{"compound": "Na4Bi3SbSe8", "space_group": "No. 166", "method": "MACE-MPA-0 (machine-learned potential)", "bulk modulus K [GPa]": 34}
{"compound": "NaTh3", "space_group": "No. 221", "method": "PBEsol", "bulk modulus K [GPa]": 49}
{"compound": "Fe", "space_group": "Fm-3m", "system": "(001) surface, 8.5 Å film", "method": "PBEsol", "remark": "doubtful", "specific surface energy [J/m^2]": 3.88, "experiment": "Fe (phase not stated): mean surface energy 1.915 J/m² (at high temperature, zero creep)"}
{"compound": "ordered Hf0.75Zr0.25O2", "space_group": "No. 25", "system": "substitutional indium impurity at the hafnium site (site 1 of 2), 1 in 6", "method": "PBEsol", "remark": "doubtful", "substitution energy [eV]": 8.00}
{"compound": "Hf4ZrNbN6", "space_group": "P3m1", "system": "Pb substituting for Hf (site 1 of 4), 8.33% Pb", "method": "r2SCAN", "cell length a [Å]": 3.218, "unit-cell parameter c [Å]": 15.77, "average distance from the impurity site to the 6 nearest atoms [Å]": 2.484, "change in average atomic volume [%]": 2.720}
{"compound": "(11-20) ZnZrO3 surface", "space_group": "No. 161", "system": "7.9 Å film", "method": "PBEsol", "computed energy gap [eV]": 3.23}
{"compound": "(1 1 0) zinc-blende GaP surface", "system": "3.8 Å film", "method": "MACE-MPA-0 (machine-learned potential)", "specific surface energy [J/m^2]": 0.67, "experiment": "surface energy 1.9 J/m² (zinc-blende, (110) face)"}
{"compound": "Al2S3", "space_group": "No. 167", "method": "MACE-MPA-0 (machine-learned potential)", "C44 [GPa]": 42.25, "Poisson's ratio (Hill)": 0.290, "polycrystalline longitudinal elastic wave velocity vl [km/s]": 7.602, "polycrystalline shear wave velocity [km/s]": 4.131, "elastic Debye temperature θD [K]": 527.7}
{"compound": "(0 0 1) rock-salt TiC surface", "space_group": "No. 225", "system": "12.9 Å film", "method": "PBE", "work function [eV]": 4.53, "experiment": "work function 3.8 eV ((001) face, experiment quoted from Oshima et al.)"}
{"compound": "In2Ga2AlAs5", "space_group": "R3m", "system": "(11-20) surface, 4.2 Å film", "method": "PBE", "specific surface energy [J/m^2]": 0.40}
{"compound": "Li2Pt", "space_group": "No. 191", "method": "r2SCAN", "DOS within ~0.2 eV of EF [states/eV per atom]": 0.215, "average band velocity magnitude at EF [10⁵ m/s]": 8.704}
{"compound": "Ga3AlO6", "space_group": "Cm", "system": "Zn substituting for Ga (site 2 of 3), 11.1% Zn", "method": "PBE", "total spin magnetic moment of the cell [μ_B]": 1, "largest local spin magnetic moment μ_spin [μ_B]": 0.091}
{"compound": "(11-20) AgCuCl2 surface", "space_group": "No. 156", "system": "5.9 Å film", "method": "PBE", "specific surface energy [J/m^2]": -0.02}
{"compound": "NaAgSc2Te3Se", "space_group": "No. 123", "method": "LDA", "computed energy gap [eV]": 0.00}
{"compound": "(1 1 0) YVRu2 surface", "space_group": "No. 123", "system": "4.4 Å film", "method": "PBE", "computed energy gap [eV]": 0.00}
{"compound": "(1 1 0) L21 MnAu2Al surface", "system": "6.8 Å film", "method": "PBE", "work function [eV]": 4.54}
{"compound": "VP2O7", "space_group": "No. 4", "method": "WC", "largest local spin magnetic moment μ_spin [μ_B]": 0.993}
{"compound": "(1 0 0) SrHfO3 surface", "space_group": "No. 62", "system": "5.8 Å film", "method": "r2SCAN+D3(BJ)-ATM", "computed energy gap [eV]": 3.70, "experiment": "SrHfO3 (Pnma): band gap 6.1 eV (film, spectroscopic ellipsometry)"}
{"compound": "ScGaP2O8", "space_group": "No. 81", "method": "SevenNet-l3i5 (machine-learned potential)", "formation energy from the elements [eV atom⁻¹]": -2.47}
{"compound": "2H-SnS2", "method": "HSE06", "computed energy gap [eV]": 2.10, "experiment": "band gap 2.2 eV (298 K, direct)"}
{"compound": "AlTaO4", "space_group": "No. 65", "method": "PBE", "cell length a [Å]": 6.427, "lattice constant b [Å]": 6.573, "unit-cell parameter c [Å]": 3.001, "theoretical density [g cm⁻³]": 7.125, "⟨dNN⟩ [Å]": 1.958, "avg. distance from Ta to its 6 NNs [Å]": 1.990, "experiment": "AlTaO4 (alumotantite, Pbcn): density 7.47 g/cm³"}
{"compound": "CsLaSi4", "space_group": "C2221", "method": "PBEsol", "formation energy from the elements [eV atom⁻¹]": -0.17}
{"compound": "ordered Zn1.5Cd0.5SnO4", "space_group": "No. 6", "system": "neutral vacancy on the zinc sublattice (site 1 of 3), 28-atom cell", "method": "r2SCAN", "remark": "doubtful: the cell isn't fully relaxed", "total spin magnetic moment of the cell [μ_B]": 1.502, "largest local spin magnetic moment μ_spin [μ_B]": 0.175}
{"compound": "rock-salt PbTe", "system": "neutral vacancy on the tellurium sublattice, 32-atom cell, Te-rich", "method": "PBE", "remark": "doubtful: it includes the strain energy of another functional's geometry", "ΔEf [eV]": 1.78}